{"formula": "NaCl-type cesium fluoride", "xc": "PBE+D3", "atomic volume [Å³/atom]": 27.7, "measured": "volume 27.11 Å³/atom (diffraction)"}